At the DFT (PBEsol) level, ZrPd8 [Immm] shows a theoretical band gap of 0.00 eV.
At the HSE06 hybrid DFT level, Ge5S2Se2Te [R3m] shows a theoretical band gap of 0.49 eV.
At the HSE06 hybrid DFT level, a (10-10)-oriented surface of hexagonal intermetallic AuIn [P6_3/mmc] (3.7 Å thin film) shows a theoretical band gap of 0.00 eV. When bulk AuIn (phase not stated) is measured, the band gap is 0 eV (a metal, no gap).
According to HSE06 hybrid DFT, a (10-10)-oriented surface of trigonal intermetallic AuNiBi2 [P-3m1] (7.5 Å thin film) has a theoretical band gap of 0.00 eV.
According to HISS, a (101)-oriented surface of tetragonal intermetallic Ta5W4Zn [P4/mmm] (12.7 Å thin film) has a theoretical band gap of 0.00 eV.
According to DFT (PBEsol), rhombohedral yttrium indium selenide YInSe2 [R3m] has a theoretical band gap of 0.22 eV.
According to HSE06 hybrid DFT, the (010) surface of La4Bi2AsN2 [C2/m] (8.3 Å film) has a theoretical band gap of 0.39 eV.
At the r2SCAN meta-GGA level, Ba3SrNi2O8 [Amm2] shows a theoretical band gap of 0.00 eV.
According to r²SCAN0, orthorhombic Zr3Ni4BiAsSb2 [I222] has a theoretical band gap of 1.34 eV.
At the WC level, a (001)-oriented surface of orthorhombic BaTeS3 [Pnma] (22.0 Å thin film) shows a theoretical band gap of 1.83 eV.
According to rVV10, a freestanding sheet of rhombohedral indium telluride InTe [R-3m] (1L nanosheet) has a theoretical band gap of 1.21 eV. Experimentally, InTe (P63/mmc) has a band gap of 1.8 eV (film, 2 layers, scanning tunnelling spectroscopy).
At the HSEsol level, a (110)-oriented surface of tetragonal intermetallic Y4ZnAl3 [P4/mmm] (5.0 Å thin film) shows a theoretical band gap of 0.00 eV.
According to HSE06 hybrid DFT, a (10-10)-oriented surface of rhombohedral strontium gold silicide SrAu6Si [R-3m] (3.9 Å thin film) has a theoretical band gap of 0.00 eV.
According to OFR2, the (100) surface of CaRuCoAs2 [I-4m2] (7.9 Å film) has a theoretical band gap of 0.00 eV.
At the HISS level, rock-salt InSe [Fm-3m] shows a theoretical band gap of 0.00 eV. In experiments on InSe (γ, R3m), the band gap is 1.25 eV (single crystal, 298 K, PL peak energy, exfoliated multilayer flake about 20 nm thick, photoluminescence).
At the rev-vdW-DF2 level, monoclinic intermetallic Pd2Au8Ag [C2/m] shows a theoretical band gap of 0.00 eV.
According to r2SCAN meta-GGA, a (10-10)-oriented surface of trigonal BaMnP2Se8 [P-3] (10.5 Å thin film) has a theoretical band gap of 0.33 eV.
At the DFT-LDA level, monoclinic ordered PbS0.25Te0.75 [C2/m] shows a theoretical band gap of 0.52 eV.
According to HISS, a (100) thin film of barium zinc titanium selenide BaZnTiSe4 (about 12 Å thick, orientation given in the ordered crystal's axes, with tellurium in place of the outermost selenium) has a theoretical band gap of 2.55 eV.
At the HSE06 hybrid DFT level, tetragonal intermetallic Sc5Cu4Al [P4/mmm] shows a theoretical band gap of 0.00 eV.
According to r²SCAN+rVV10, a (110)-oriented surface of cubic intermetallic CaZn [Pm-3m] (15.3 Å thin film) has a theoretical band gap of 0.00 eV.
According to HISS, a (010)-oriented surface of orthorhombic ordered Hg0.6Zn0.4Se0.2Te0.8 [Imm2] (8.9 Å thin film) has a theoretical band gap of 1.73 eV.
At the HISS level, the (101) surface of EuAgSeF [P4/nmm] (11.1 Å film) (remark: doubtful) shows a theoretical band gap of 1.57 eV. When bulk EuAgSeF (P4/nmm) is measured, the band gap is 2.11 eV (powder, diffuse reflectance spectroscopy).
According to PBEsol+DMFT, a (010)-oriented surface of orthorhombic CoAsS [Pmn2_1] (4.5 Å thin film) has a theoretical band gap of 0.00 eV. Measurements on bulk CoAsS (cobaltite, Pca21) find a band gap of 0.75 eV (298 K).
At the HISS level, a (100)-oriented surface of monoclinic titanium niobium carbide Ti2NbC [C2/m] (9.9 Å thin film) shows a theoretical band gap of 0.00 eV.
According to r²SCAN+rVV10, a freestanding sheet of monoclinic titanium nickel tin sulfide TiNiSnS3 [P2_1/m] (3 ML) has a theoretical band gap of 0.00 eV.
According to DFT (PBEsol), CsNa2H2F [Immm] has a theoretical band gap of 2.71 eV.
According to HSE06 hybrid DFT, a (100)-oriented surface of tetragonal thorium ruthenium silicide ThRuSi3 [I4mm] (4.2 Å thin film) has a theoretical band gap of 0.00 eV.
According to PBEsol+DMFT, a (100)-oriented surface of tetragonal rubidium sodium nickel oxide RbNa2NiO2 [I4/mmm] (4.6 Å thin film) has a theoretical band gap of 1.76 eV.
According to PBEsol+DMFT, a (110)-oriented surface of tetragonal intermetallic Mn3Co [P4/mmm] (3.9 Å thin film) has a theoretical band gap of 0.00 eV.
At the HSE06@PBE level, a freestanding sheet of rhombohedral BiSbSe2Te [R3m] (1L nanosheet) shows a theoretical band gap of 1.35 eV. Experiment gives bulk BiSbSe2Te (tetradymite solid solution, R-3m) a band gap of 0.3 eV (77 K, scanning tunneling spectroscopy).
According to HSE06 hybrid DFT, orthorhombic francium bismuth antimonide Fr9BiSb2 [Immm] has a theoretical band gap of 0.32 eV.